Simulation summary

orthorhombic BaFe₂Se₃ (Pnma) by vdW-DF-cx => local spin moment on Fe 2.22 μB; vs observed: ordered moment 2.8 μB (orthorhombic Pnma, powder, for Fe, neutron scattering)
marcasite-type OsP2 (Pnnm), on the r2SCAN structure by DFT-HSE06 => calculated Eg (direct) 1.81 eV
orthorhombic caesium lead bromide by BLYP => atomic volume 45 Å³ per atom; vs observed: volume 39.83 Å³/atom (diffraction)
scheelite strontium tungsten oxide by BEEF-vdW (remark: without LO-TO splitting) => highest-frequency Γ mode without LO–TO splitting 898 cm^-1; vs observed: highest zone-centre phonon 921 cm⁻¹ (room-temperature Raman scattering)
rutile plumbic oxide by DFT-r2SCAN => enthalpy of formation -0.9 eV per atom; vs observed: formation enthalpy -277 kJ/mol (tetragonal)
calcite-type vanadium(III) borate by SCAN => total magnetic moment per atom 0.4 μ_B/atom; vs observed: net moment 0.362 μB/atom (from static magnetisation)
orthorhombic samarium scandium oxide (Pnma) by RPBE => lattice parameter along the a axis 5.844 Å, b 8.129 Å, unit-cell edge length c 5.590 Å; vs observed: a = 5.759, b = 7.963, c = 5.528 Å (orthorhombic perovskite, Pnma setting, powder X-ray diffraction, on the paper's own axes)
tetragonal cerium tetraboride (P4/mbm) by HSEsol => lattice parameter along the a axis 7.194 Å, unit-cell edge length c 4.094 Å; vs observed: a = 7.202, c = 4.093 Å (tetragonal)
orthorhombic Bi₂I₄O₁₃ (P2₁2₁2₁) by r2SCANh => calculated bandgap 4.5 eV
hexagonal SrIn₂As₂ (P6₃/mmc) by r2SCANh => polycrystalline shear modulus G 34.3 GPa, Young's modulus (isotropic average) 84.2 GPa, effective isotropic Poisson ratio 0.229, C11 99.5 GPa, C12 27.7 GPa, C13 28.3 GPa
full-Heusler Ni₂MnSn by DFT-PBEsol => atomic volume 13 Å³ per atom; vs observed: volume 13.91 Å³/atom (diffraction)
tetragonal lithium yttrium tetrafluoride (I4₁/a) by DFT-r2SCAN => lattice parameter along the a axis 5.162 Å, unit-cell edge length c 10.727 Å; vs observed: a = 5.175, c = 10.74 Å (scheelite type)
sylvanite (AgAuTe₄) by r2SCAN+D3 => calculated bandgap 0.0 eV; vs observed: band gap 0 eV (metallic, no gap)
AuBe5-type ZrNi₅ by OFR2 => enthalpy of formation -0.3 eV per atom; vs observed: formation enthalpy -209.9 kJ/mol (powder, calorimetry)
Ni3Sn4 (C2/m) by HSE06+D3 => lattice parameter along the a axis 12.044 Å, b 3.906 Å, unit-cell edge length c 5.166 Å, interaxial angle β 105.00 deg; vs observed: a = 12.214, b = 4.06, c = 5.219 Å (diffraction, on the paper's own axes)
orthorhombic CsErZnSe₃ (Cmcm) by DFT-HSE06 => lattice parameter along the a axis 4.142 Å, b 16.157 Å, unit-cell edge length c 10.905 Å; vs observed: a = 4.117, b = 15.816, c = 10.857 Å (153 K, diffraction, on the paper's own axes)
B19 TiPt (Pmma) by RPBE => atomic volume 16 Å³ per atom; vs observed: TiPt (Pm-3m): volume 16.26 Å³/atom (diffraction)
orthorhombic dimanganese silicate (Pnma) by vdW-DF3-opt2 => C33 239 GPa, C44 41.0 GPa, C66 31.4 GPa
monoclinic K₂Sn₂S₅ (C2/c), after r2SCAN+rVV10 structural relaxation by mBJ => calculated bandgap 2.4 eV; vs observed: band gap 2.36 eV (monoclinic)
orthorhombic Re₃B (Cmcm) by r2SCAN, Reuss's bound at 300 K => incompressibility 381 GPa; vs observed: bulk modulus 393 GPa (synchrotron X-ray diffraction under pressure)
orthorhombic Cr₃B₄ (Immm) by revPBE+D3 => atomic volume 8 Å³ per atom; vs observed: volume 8.20 Å³/atom (diffraction)
α-ThSi2-type lanthanum disilicide, at the HSE06 geometry by HSE06 with spin-orbit coupling => calculated bandgap 0.0 eV; vs observed: band gap 0 eV (tetragonal, a metal, no gap)
cubic triiron silicide (Fm3̄m) by revPBE => longitudinal acoustic velocity (vL) 6.72 km s⁻¹, shear sound velocity 3.51 km s⁻¹, θD 512 K; vs observed: Debye temperature 437 K (calorimetric)
orthorhombic LuNiSi₃ (Cmmm) by OFR2 => longitudinal acoustic velocity (vL) 6.08 km s⁻¹, shear sound velocity 3.61 km s⁻¹, θD 476 K
Zr₂InC MAX phase by HSE06+D3 => incompressibility 143 GPa; vs observed: bulk modulus 127 GPa (211 MAX phase, hexagonal, powder, high-pressure XRD in DAC)
orthorhombic Ba₃Dy₂P₄S₁₆ (Pbcn) by HSE06+D3 (remark: 4f levels left out) => calculated bandgap 3.4 eV
monoclinic K₃GdF₆ (P2₁/c) by DFT-HSE06 => calculated Eg (direct) 8.22 eV
monoclinic Rb₅Li₆B₁₁O₂₂ (C2) by AM05 => lattice parameter along the a axis 11.771 Å, b 7.165 Å, unit-cell edge length c 13.933 Å, interaxial angle β 107.93 deg
monoclinic KInS₂ (C2/c) by DFT-r2SCAN => calculated bandgap 2.7 eV
pyrochlore ytterbium dititanate by HSE06+D3 => atomic volume 11 Å³ per atom; vs observed: volume 11.68 Å³/atom (diffraction)
cubic dimagnesium germanide, r²SCAN-relaxed geometry by r2SCAN with independent particles and G0W0's gap (remark: at long wavelengths) => refractive index 3.54, n_max − n_min 0.000; vs observed: refractive index 3.9 (at 550 nm, approximate value)
chalcopyrite CuInS2 (I-42d) by DFT-r2SCAN => lattice parameter along the a axis 5.521 Å, unit-cell edge length c 11.132 Å; vs observed: a = 5.528, c = 11.08 Å (chalcopyrite, 298 K)